| Crystal | Symmetry | Case | experiment | Theory | Remark | Result |
|---|---|---|---|---|---|---|
| Y$_{3}$CoGaS$_{7}$ (yttrium cobalt gallium sulfide) | P6$_{3}$ | spins alternating (0001) planes | - | DFT (PBEsol) | - | largest spin moment on one atom 1.280 μB; energy relative to the ferromagnetic start -7.86 meV per Co atom |
| MoInO$_{4}$ (molybdenum indium oxide) | Cmmm | - | - | PBEsol+SOC | - | largest spin moment on one atom 0.872 μB; largest orbital moment on one atom, in size 0.039 μB |
| Lu$_{2}$CrAlO$_{6}$ (lutetium chromium aluminum oxide) | P4/mmm | - | - | WC+U | not the ground state | largest spin moment on one atom 2.510 μB |
| HfVO$_{4}$ (hafnium vanadium oxide) | C2/m | +2.4% biaxial strain in the (001) plane, other dimensions held | - | DFT (r2SCAN) | - | largest spin moment on one atom 1.027 μB; energy relative to the unstrained cell 15.96 meV/atom; mean in-plane stress, positive in tension 8.192 GPa |
| CuPdSn$_{2}$S$_{6}$ (copper palladium tin sulfide) | Cm | - | - | r2SCAN+rVV10 | - | largest spin moment on one atom 0.359 μB |
| Ca4NiSe5 | R-3m | - | - | hybrid DFT (HSE06) | - | largest spin moment on one atom 1.549 μB |
| Mo$_{2}$VSe$_{2}$Te$_{4}$ | P3m1 | +2% biaxial strain in the (0001) plane | - | hybrid DFT (HSE06) | - | largest spin moment on one atom 1.483 μB |
| MnSO$_{4}$ | Cmcm | +4.5% shear strain between [010] and [100] | unstrained MnSO4 (Cmcm): ordered moment 4.8 μB (for Mn, 4.2 K, neutron powder diffraction) | mBJ | - | largest spin moment on one atom 4.629 μB |
| ErAlB$_{2}$O$_{6}$ | R-3 | - | - | MGGAC | - | largest spin moment on one atom 2.952 μB |
| BaVO$_{3}$ (barium vanadium oxide) | Pm-3m | - | - | WC | doubtful | largest spin moment on one atom 0.011 μB |
| Na$_{2}$InNiF$_{8}$ (sodium indium nickel fluoride) | P2/m | on the lattice of Ag2InNiF8 | - | hybrid DFT (HSE06) | - | largest spin moment on one atom 0.926 μB |
| intermetallic FePd$_{4}$ | I4/m | spins parallel | - | v2-sregTM | - | largest spin moment on one atom 3.301 μB |
| BaCr$_{2}$O$_{5}$ (barium chromium oxide) | Pmmn | +1.5% uniaxial strain along [001] | - | AK13 | - | largest spin moment on one atom 2.001 μB |
| NaBaVF$_{6}$ (sodium barium vanadium fluoride) | P312 | -1% biaxial strain in the (0001) plane | - | DFT (r2SCAN) | - | largest spin moment on one atom 1.857 μB; energy relative to the unstrained cell 0.912 meV/atom; mean in-plane stress, positive in tension -0.702 GPa |
| MnSnS$_{4}$ (manganese tin sulfide) | P2/m | spins alternating (010) planes | - | hybrid DFT (HSE06) | - | largest spin moment on one atom 3.491 μB |
| O | P42/mnm | - | - | TASK | - | largest spin moment on one atom 0.842 μB |